Cu2GeTe3 (space group Cm, monoclinic) by MACE-MPA-0 (machine-learned potential) → energy of formation -0.1 eV/atom; vs lab value: Cu2GeTe3 (phase not stated): formation enthalpy = -92 kJ/mol, or -0.159 eV/atom (298 K, EMF)
CoPdS2 (space group P-6m2, hexagonal) by DFT (r2SCAN) → density of states within about 0.2 eV of the Fermi level 0.638 states/eV per atom, mean Fermi velocity 3.503 10⁵ m/s, shear modulus (Hill average) 45.50 GPa, Young's modulus (Hill average) 121.3 GPa, elastic constant C11 155.1 GPa, elastic constant C12 79.15 GPa
InGaMgO4 (space group R3m), +1.6% biaxial strain in the (0001) plane, other dimensions held by DFT-PBEsol → mean electron mass 0.23 m_e
CsTlCu2Br4 (space group I222, orthorhombic) by DFT (r2SCAN) → volume 35 Å³/atom
Ca3Zn3Cd (space group Imm2) by SOGGA11 → density of states within about 0.2 eV of the Fermi level 0.731 states/eV per atom
LaFeO3 (space group Imma, orthorhombic) by vdW-DF2 → computed band gap 0.0 eV
GeAt2 (space group P63mc, hexagonal) by EV93 → computed band gap 1.5 eV
K4TlInCl6 (space group C2/m), +0.5% biaxial strain in the (010) plane by DFT (r2SCAN) → computed smallest direct gap 3.781 eV
C14H24N2NiO15P4 (space group C2/c, monoclinic) by rVV10 → lowest optical phonon at the zone centre (negative if imaginary) 41.65 cm⁻¹
KSbN2 (space group Fd-3m) by DFT (r2SCAN) (remark: doubtful) → hole mass (harmonic mean over directions) 1.571 m_e
Hf3V4N7 (space group C2/m, monoclinic), using the Hf3Nb4N7 cell parameters by DFT (LDA) → density of states within about 0.4 eV of the Fermi level 0.329 states/eV per atom
FeCo2Ni (space group I4/mmm, tetragonal) by EAM (force field) → elastic constant C44 108.1 GPa, Poisson's ratio (Hill average) 0.344, longitudinal speed of sound in a polycrystal 5.240 km/s, transverse speed of sound in a polycrystal 2.553 km/s, elastic Debye temperature 381.8 K
VO2 (space group Pbcn, orthorhombic) by DFT (r2SCAN) → volume 10 Å³/atom; vs lab value: VO2 (P21/c): volume = 9.84 Å³/atom (diffraction)
TaPt2Al5 (space group I4/mmm, tetragonal) by MACE-MPA-0 (machine-learned potential) → lowest optical phonon at the zone centre (negative if imaginary) 56.32 cm⁻¹
NbCo3Ni2 (space group P4/mmm) by DFT-PBEsol → volume 12 Å³/atom
Nb4Ru3PtSi8 (space group I-42m) by N12 (remark: doubtful: it includes the strain energy of another functional's geometry) → energy of formation -0.6 eV/atom